[LAK] LaRu3Si2 (P6/mmm), -1.6% biaxial strain in the (0001) plane: electronic DOS in a window of about ±0.2 eV centered on the Fermi energy = 0.829 states/eV per atom
[GGA-PBEsol] Fe4Co5Ni (P4/mmm, #123), +1.5% [100] uniaxial strain: electronic DOS in a window of about ±0.2 eV centered on the Fermi energy = 0.895 states/eV per atom, spin polarisation of the electronic states near the Fermi level = -64.85 %, largest local magnetic moment (spin contribution) = 2.679 μB, energy difference ΔE with respect to the unstrained lattice = 0.818 meV atom⁻¹, stress along the uniaxial loading direction (positive for tension) = 1.356 GPa
[WC] MoN (P6_3/mmc, #194), +3% [11-20]/[1-100] shear strain: electronic DOS in a window of about ±0.2 eV centered on the Fermi energy = 0.398 states/eV per atom
[GGA-PBE] TaSnS4, nanosheet, with the lattice vectors of TaSnSe4: electronic DOS in a window of about ±0.2 eV centered on the Fermi energy = 0.398 states/eV per atom
[GGA-PBE] ordered W0.5Mo1.5N (Imm2, #44), +1.5% equibiaxial strain in (001): electronic DOS in a window of about ±0.2 eV centered on the Fermi energy = 0.624 states/eV per atom, energy difference ΔE with respect to the unstrained lattice = 6.863 meV atom⁻¹, average in-plane normal stress (+ tensile, − compressive) = 5.239 GPa
[GGA-PBE] NiMn (R-3m, #166), (0001)-plane biaxial strain: +3%, cell clamped out of plane: electronic DOS in a window of about ±0.2 eV centered on the Fermi energy = 1.731 states/eV per atom, mean carrier speed at the Fermi energy = 2.682 10⁵ m/s
[SCAN] Ni (Fm-3m): electronic DOS in a window of about ±0.2 eV centered on the Fermi energy = 1.181 states/eV per atom, mean carrier speed at the Fermi energy = 3.640 10⁵ m/s, spin polarisation of the electronic states near the Fermi level = -76.26 %, largest local magnetic moment (spin contribution) = 0.762 μB; vs observed: ordered moment 0.62 μB (for Ni, neutron scattering)
[WC] PtIrSi (F-43m, #216): electronic DOS in a window of about ±0.2 eV centered on the Fermi energy = 0.292 states/eV per atom, mean carrier speed at the Fermi energy = 10.57 10⁵ m/s
[GGA-PBE] FeCoSi4 (R-3m), +2.4% uniaxial strain along [1-100], other dimensions held: electronic DOS in a window of about ±0.2 eV centered on the Fermi energy = 0.604 states/eV per atom
[BLYP] TiPtSi2 (P4/mmm, #123): electronic DOS in a window of about ±0.2 eV centered on the Fermi energy = 0.627 states/eV per atom, mean carrier speed at the Fermi energy = 4.258 10⁵ m/s
[r²SCAN] Li3Zn2 (R-3m): electronic DOS in a window of about ±0.2 eV centered on the Fermi energy = 0.315 states/eV per atom
[DFT-LDA] PtCoB2 (I-4m2), on the lattice of FeCoB2: electronic DOS in a window of about ±0.2 eV centered on the Fermi energy = 0.253 states/eV per atom